GeMo2N4 (space group R3m, No. 160) by DFT (r2SCAN) -> volume per atom 11 Å3/atom
Fe10O13(OH)2Br2 (space group C2, No. 5) by r2SCAN+U+rVV10 -> volume per atom 13 Å3/atom
Co2ZrNbF12 (space group R-3) by r2SCAN+U+rVV10 -> volume per atom 13 Å3/atom
Bi2Tc2O7 (space group I-42d, No. 122) by DFT (r2SCAN) -> volume per atom 13 Å3/atom
(NH4)5KTa6Cl20 (space group Cm, No. 8) by DFT (r2SCAN) -> volume per atom 18 Å3/atom
Ga2TeF4 (space group Pc, No. 7) by r2SCAN+rVV10 -> volume per atom 16 Å3/atom
Co2PdBi2 (space group I4/mmm) by DFT (r2SCAN) -> volume per atom 19 Å3/atom
Li2AgO2 (space group Immm, No. 71) by DFT (r2SCAN) -> volume per atom 11 Å3/atom
HfWO4 (space group P2_1/c, No. 14) by DFT (r2SCAN) -> volume per atom 12 Å3/atom
Pu5AgHg2 (space group I4/mcm, No. 140) by DFT (r2SCAN) -> volume per atom 28 Å3/atom
Mn2Sc2Se5 (space group C2/m) by r2SCAN+rVV10 -> volume per atom 22 Å3/atom
Mn3FeRuW3O16 (space group C2, No. 5) by r2SCAN+U -> volume per atom 11 Å3/atom
Mn3Pt2Se8 (space group C2/m, No. 12) by DFT (r2SCAN) -> volume per atom 23 Å3/atom
SrGa2Sb2 (space group P6_3/mmc, No. 194) by r2SCAN+rVV10 -> volume per atom 29 Å3/atom
PbF2 (space group P41212) by DFT (r2SCAN) -> volume per atom 18 Å3/atom; vs observed: PbF2 (Fm-3m): volume 18.02 Å³/atom (diffraction)
PbSb2Te4 (space group P-3m1), no spin by DFT (r2SCAN) -> volume per atom 34 Å3/atom
La2Mg3Ge3 (space group R-3m, No. 166) by DFT (r2SCAN) -> volume per atom 24 Å3/atom
Zr3Se5 (space group Cmc2_1, No. 36) by r2SCAN+rVV10 -> volume per atom 24 Å3/atom
Na2BiIO6 (space group R-3) by r2SCAN+rVV10 -> volume per atom 13 Å3/atom
Co6PtCu (space group Fm-3m) by DFT (r2SCAN) -> volume per atom 12 Å3/atom
Mn2Co3Si (space group Cmmm) by DFT (r2SCAN) -> volume per atom 11 Å3/atom
Cu3VO6 (space group P-1, No. 2) by DFT (r2SCAN) -> volume per atom 12 Å3/atom
CaMgRh2O5 (space group C2/m) by DFT (r2SCAN) -> volume per atom 11 Å3/atom
AuMoN (space group P4/nmm, No. 129) by DFT (r2SCAN) -> volume per atom 14 Å3/atom
AgAuF2 (space group R-3m, No. 166) by r2SCAN+rVV10 -> volume per atom 15 Å3/atom
AsTeF (space group P2_1, No. 4) by r2SCAN+rVV10 -> volume per atom 25 Å3/atom
CrGe (space group P213) by DFT (r2SCAN) -> volume per atom 15 Å3/atom
TiMo4Mn3 (space group R-3m, No. 166) by DFT (r2SCAN) -> volume per atom 15 Å3/atom
Sc2MoO5 (space group P4_2/m, No. 84) by DFT (r2SCAN) -> volume per atom 12 Å3/atom
ScSb3Te6 (space group P2_1/m, No. 11) by r2SCAN+rVV10 -> volume per atom 34 Å3/atom
Ti2SeS2 (space group C2/c, No. 15) by HSE06+D3 -> volume per atom 18 Å3/atom
NbMn2 (space group I4/mmm), no spin by r2SCAN+rVV10 -> volume per atom 13 Å3/atom